WC run on Nb₃N (Pnma, orthorhombic) finished: density of states within about 0.4 eV of the Fermi level = 0.542 states/eV per atom
r2SCAN run on Na2CuF4 (P21/c) finished: lattice constant a = 3.260 Å, lattice constant b = 9.167 Å, lattice constant c = 5.580 Å, density = 3.698 g/cm³, mean distance to the nearest neighbour = 2.014 Å, β of the conventional cell = 92.27 ° [experiment: a = 3.267 Å (single crystal, single-crystal X-ray diffraction, on the paper's own axes)]
LDA run on O1-NiO2 (P-3m1), Zn substituting for Ni, 11.1% Zn finished: net spin moment of the cell = 2 μB, largest spin moment on one atom = 0.241 μB
BEEF-vdW run on (100) Sr₂TiO₃F₂ surface (P4/nmm, tetragonal), 3.8 Å thin film finished: electron affinity = 2.53 eV
TM run on (010) LaO₂ surface (Amm2, orthorhombic), 7.4 Å thin film finished: electron affinity = 2.17 eV
r2SCAN run on (110) Nb₅Ru₃ surface (P4/mmm, tetragonal), 11.2 Å thin film finished: mean distance to the nearest neighbour = 2.655 Å, distance between the film's outermost nuclei = 9.207 Å, shortest distance between two atoms = 2.519 Å
optPBE-vdW run on Sc₂TaCo₃ (P4/mmm, tetragonal) finished: net moment = 0.26 μB per atom
HSE06 run on NbVO₄ (Pmc2₁, orthorhombic) finished: theoretical band gap = 2.16 eV
r2SCAN+rVV10 run on Hf3Zr3Co4Si6 (Amm2) finished: density of states within about 0.4 eV of the Fermi level = 0.695 states/eV per atom
GAM run on Au₂CuZrTe₄ (Fmm2, orthorhombic) finished: theoretical band gap = 0.00 eV
PBEsol run on H₂MnP₂O₇ (C2/c, monoclinic), Si on the P site, sublattice concentration 1/8 finished: substitution energy = -1.25 eV
LDA run on (112̄0) indium sulfide surface (R3̄c, rhombohedral), 9.9 Å thin film finished: ionization potential = 6.33 eV
HSE06 run on Ga₃Al₃P₂As₄ (Pmm2, orthorhombic), Si on the Ga site (next to 3 As and 1 P), sublattice concentration 1/6 (remark: doubtful: it includes the strain energy of another functional's geometry) finished: substitution energy = 1.85 eV
r2SCAN+rVV10 run on In2PbF4 (I4/mmm), sheet, 2 layers finished: electron affinity = 3.52 eV
HSE06 run on CuNiO₂ (C2/m, monoclinic) (remark: doubtful) finished: net moment = 0.25 μB per atom
PBEsol run on In₆GaBi (P4/mmm, tetragonal) finished: lattice constant a = 4.822 Å, lattice constant c = 8.772 Å, density = 7.878 g/cm³, mean distance to the nearest neighbour = 3.217 Å, mean distance from In to its 12 nearest neighbours = 3.310 Å
MACE-MPA-0 (machine-learned potential) run on Sr5Tl3 (Fmmm), Sn substituting for Tl (10-fold site), 1 in 12 finished: substitution energy = -0.73 eV
r2SCAN+D3(BJ)-ATM run on MgCd4S3Te2 (I-4m2), (100) surface, 4.3 Å film finished: ionization potential = 5.67 eV
HSE06 run on A15 niobium-tin (Pm3̄n, cubic), Fe on the Sn site, sublattice concentration 1/8 (remark: doubtful) finished: largest spin moment on one atom = 3.280 μB
PBEsol run on (100) CaMgGa₃ surface (I4̄m2, tetragonal), 8.5 Å thin film (remark: doubtful) finished: density of states within about 0.2 eV of the Fermi level = 0.404 states/eV per atom
PBEsol+DMFT run on TaVGe (P6̄2m, hexagonal) finished: largest lasting moment of a d shell in the paramagnet = 0.638 μB, largest instantaneous moment of a d shell = 1.951 μB
r2SCAN run on MgZnSSe (P63mc) finished: lattice constant a = 4.015 Å, lattice constant c = 13.02 Å
PBEsol run on LiLaC₂N₄ (P2₁/m, monoclinic), Cd on the Li site, sublattice concentration 1/4 finished: substitution energy = 4.11 eV
r2SCAN run on SrRu₂IrGa₄ (R3̄m, rhombohedral), neutral vacant Ga site (4-fold site), simulation box of 32 atoms finished: mean outward shift of the defect site's first shell of neighbours = -0.024 Å, largest shift of a host atom = 0.098 Å